DFT results

Cu2NiSiO5 (space group C2/m)
functional: r2SCAN+U
density: 4.82 g/cm³
energy above competing phases: 42 meV/atom

Sr2SiTe2Se2 (space group No. 11)
functional: r2SCAN+rVV10
volume: 30 Å³ per atom

ordered Mg0.75Cd0.25Te (space group No. 215)
functional: HSEsol
net moment: 0.0 μB per atom

TaIr3Al2 (space group No. 164)
functional: r2SCAN
density: 15.23 g/cm³
energy above competing phases: 206 meV/atom
cohesive energy: 6.82 eV/atom
states at Fermi level: 0.29 per eV per atom

zinc-blende ZnS (space group No. 216)
functional: G0W0 with spin-orbit coupling
calculated band gap: 3.7 eV
experimental value: band gap = 3.54 eV (zincblende, 300 K, direct)

LiCaGaN2 (space group P21/c)
functional: r2SCAN
energy of formation: -0.9 eV per atom

Fe4Al (space group I4/m)
functional: r2SCAN
net moment: 2.0 μB per atom

SrAg4Ga2 (space group I4/mmm)
functional: r2SCAN+rVV10
net moment: 0.0 μB per atom

Ba2ReN3(100) surface (space group No. 64)
functional: r2SCAN
work function: 1.7 eV

ZrGe11N16 (space group No. 6)
functional: r2SCANh
energy of formation: -0.3 eV per atom

Rb3I2Br (space group No. 71)
functional: r2SCAN+rVV10
volume: 46 Å³ per atom

Pd3Au2 (space group No. 12)
functional: r2SCAN
remark: the magnetic order is undecided
net moment: 0.1 μB per atom

CuVO3 (space group No. 15)
functional: r2SCAN
energy of formation: -1.9 eV per atom

ZnZr32Te31 (space group No. 8)
functional: r2SCAN
volume: 25 Å³ per atom

CaO
functional: r2SCAN0
calculated band gap: 6.4 eV
experimental value: band gap = 7.0 eV

Hf7TaO16(001) surface (space group No. 1)
functional: r2SCAN
surface energy: 1.3 J/m²

V3Se4 (space group No. 12)
functional: r2SCAN+rVV10
net moment: 0.0 μB per atom

AgZn3InS5 (space group P1)
functional: HSE06
volume: 22 Å³ per atom

Mg3N2 (space group No. 51)
functional: r2SCAN+rVV10
net moment: 0.0 μB per atom

Cs8Mg3Cd(SeO4)8·24H2O (space group No. 2)
functional: r2SCAN
volume: 12 Å³ per atom

CaC2O2N2 (space group R3c)
functional: HSE06
calculated band gap: 5.1 eV

chalcopyrite In0.5Ga0.5Sb
functional: HSE06
calculated band gap: 0.5 eV
experimental value: In0.5Ga0.5Sb (alloy, F-43m): band gap = 0.43 eV

AlSb
functional: the study of doping limits (r2SCAN, against HSE06's band edges)
n-type doping limit below the conduction-band bottom: -0.04 eV
p-type doping limit above the valence-band top: -0.58 eV
lower doping limit: -0.58 eV

Cu3Te2 (space group No. 99)
functional: r2SCAN
net moment: 0.0 μB per atom